First-principles data

We ran PBE on V3Ir5 [Cmmm] and found that its volume is 14 Å³/atom.
When NpVB4 [Pbam] is calculated with r²SCAN, the volume is 10 Å³/atom.
When PbF2 [P4/nmm] is calculated with vdW-DF-cx, the net moment is 0.0 μB/atom.
We ran r²SCAN on HfPtGa5 [P4/mmm] and found that its theoretical band gap is 0.0 eV.
We ran PBE on Ag2Se [I4_132] and found that its energy of formation is 0.1 eV/atom. Experimentally, Ag2Se (P212121) has a formation enthalpy of -38 kJ/mol (298 K).
When Ca2WC2 [Pnma] is calculated with r²SCAN, the density is 5.06 g/cm³, the cohesive energy is 5.42 eV/atom and the states at Fermi level is 0.08 per eV per atom.
When FeOF [Imma] is calculated with r2SCAN+U, the energy of formation is -1.9 eV/atom.
We ran r2SCAN0 on TlScF4 [Cmcm] and found that its net moment is 0.0 μB/atom.
We ran r²SCAN on LiBeN [I-4m2] and found that its net moment is 0.0 μB/atom.
We ran r²SCAN on NbNiB2 [Pnma] and found that its density is 7.48 g/cm³, its energy above competing phases is 11 meV/atom, its cohesive energy is 6.53 eV/atom and its states at Fermi level is 0.43 per eV per atom.
When Ba2HfTiO6 [Fm-3m] is calculated with r²SCAN, the density is 7.29 g/cm³, the energy above competing phases is 5 meV/atom and the cohesive energy is 6.74 eV/atom.
We ran r²SCAN on La4NpN5 [I4/mmm] and found that its theoretical band gap is 0.0 eV.
When pyrite-type CdS2 [Pa-3] is calculated with HSE06 with spin-orbit coupling, the excess of the least direct gap over the band gap by HSE06 with spin-orbit coupling is 0.28 eV and the narrowing of HSE06's band gap by spin-orbit coupling is 0.00 eV.
When GeNb2O7 [C2/c] (temperature: 1600) is calculated with PET-MAD, by classical dynamics, the mean linear thermal expansion from 300 K to 1600 K in dynamics under a universal potential is 11.4 10⁻⁶/K.
When FeO [P-1] is calculated with r²SCAN, the largest atomic moment is 3.43 μB, the magnetisation is 0.00 T, the size of the spin polarisation at Fermi level is 0.0 % and the lead of parallel spins over the best other order is -8 meV per magnetic atom. In the lab, FeO (Fm-3m) shows an ordered moment of 4.03 μB (for Fe, for the composition Fe₀.₉₉O, at 8 K, by neutron diffraction, on a powder).
When LiRhSi [P4/nmm] is calculated with r²SCAN, the energy of formation is -0.7 eV/atom.